Task: estimate the PET-MAD-S 1.6 (machine-learned potential) result for Ga substituting for Li in LiZn3 (P63/mmc) (1 in 6).
Answer: substitution energy 0.8 eV

Task: estimate the LDA result for AgGaO₂ (silver gallate) (P3m1, no. 156).
Answer: volume 13 Å³/atom
Experimentally, AgGaO2 (Pna21) has a volume of 13.59 Å³/atom (293 K, diffraction).

Q: What does PBEsol give for the (010) surface of TaNbP2 (Pc) (9.4 Å film)?
A: The surface energy is 2.6 J/m2.

Task: estimate the PBE result for B1 carborundum (remark: doubtful).
Answer: density of states within about 0.4 eV of the Fermi level 0.136 states/eV per atom

Task: estimate the LDA result for the (110) surface of IrInBi (F-43m) (4.6 Å film).
Answer: surface energy 0.9 J/m2

Q: What does rev-vdW-DF2 give for a sheet of GeC (germanium carbide) (P6₃/mmc, no. 194) (thickness of 3 layers)?
A: The electron affinity is 4.3 eV.

Q: What does LDA give for rock salt yttrium monoantimonide?
A: The density of states within about 0.4 eV of the Fermi level is 0.157 states/eV per atom.

Task: estimate the PBEsol result for neutral antisite Pt on the Zn sublattice (Pt_Zn) in L12 ZnPt₃ (32-atom simulation cell, Pt-rich chemical potentials).
Answer: defect formation energy 0.0 eV

Task: estimate the PBE+D3(BJ) result for a neutral N vacancy (V_N) (site 1 of 8) in GeSi₅N₈ (Pm, no. 6) (cell size N_atoms = 28).
Answer: largest spin moment on one atom 0.209 μB

Q: What does HSE06@PBE give for the (111) facet of C (carbon) (Fd3̄m, no. 227) (H-capped slab of thickness 6.2 Å)?
A: The calculated band gap is 3.7 eV.
Experimentally, bulk C (diamond, Fd-3m) has a band gap of 5.5 eV (bulk).

Task: estimate the PBE0@PBE result for substitutional S on the N site (S_N) (site 2 of 2) in beta-trisilicon tetranitride (substituted fraction x = 1/16).
Answer: calculated gap between filled and empty levels 2.381 eV, net spin moment of the cell 1 μB and largest spin moment on one atom 0.131 μB

Q: What does PBEsol give for the (100) facet of Al₄CuRu (I422, no. 97) (d_slab = 11.9 Å)?
A: The work function is 4.2 eV.

Q: What does GFN1-xTB (tight binding) give for SiGe₅C₆ (P31m, no. 157)?
A: The bulk modulus is 157 GPa.

Task: estimate the PET-MAD-S 1.6 (machine-learned potential) result for the (010) facet of In₂BrI (Amm2, no. 38) (d_slab = 4.6 Å).
Answer: surface energy 0.1 J/m2

Q: What does PBE give for MnMg₂B₆ (C2/m, no. 12)?
A: The energy of formation is -0.1 eV/atom.

Task: estimate the PBEsol result for neutral antisite As on the P sublattice (As_P) (site 2 of 2) in Ga₂In₂P₃As (Pmm2, no. 25) (cell size N_atoms = 32).
Answer: mean outward shift of the defect site's first shell of neighbours 0.065 Å and largest shift of a host atom 0.068 Å

Task: estimate the SCAN result for a neutral O interstitial in MgCu2 (Fd-3m) (24-atom cell, Cu-rich) (remark: doubtful: it includes the strain energy of another functional's geometry).
Answer: defect formation energy -2.2 eV

Q: What does LAK give for a neutral Ge vacancy (V_Ge) (site 2 of 5) in Ge₇Si (Amm2, no. 38) (32-atom simulation cell, Ge-rich chemical potentials) (remark: doubtful: it includes the strain energy of another functional's geometry)?
A: The defect formation energy is 2.8 eV.

Q: What does MACE-MPA-0 (machine-learned potential) give for PbGeSi₈ (Cm, no. 8)?
A: The volume is 22 Å³/atom.

Task: estimate the r²SCAN+SOC result for substitutional As on the Ge site (As_Ge) (next to 3 Ge and 1 Sn) in SnGe₂ (P3m1, no. 156) (substituted fraction x = 1/16).
Answer: density of states within about 0.4 eV of the Fermi level 0.117 states/eV per atom

Q: What does PBEsol give for NbWMoSi6 (Fmm2)?
A: The lattice constant a is 4.552 Å, the lattice constant b is 7.931 Å and the lattice constant c is 13.65 Å.

Q: What does MS2 give for In₃Al₅O₁₂ (P1, no. 1)?
A: The calculated band gap is 2.9 eV.

Q: What does LDA give for SnSiGe2 (P3m1)?
A: The lattice constant a is 4.079 Å, the lattice constant c is 6.734 Å, the density is 4.999 g/cm³, the mean distance to the nearest neighbour is 2.454 Å and the shortest distance between two atoms other than H is 2.402 Å.

Task: estimate the r2SCAN result for a neutral La vacancy (V_La) in Ir₃LaB₂ (P6/mmm, no. 191) (cell size N_atoms = 36).
Answer: density of states within about 0.4 eV of the Fermi level 0.358 states/eV per atom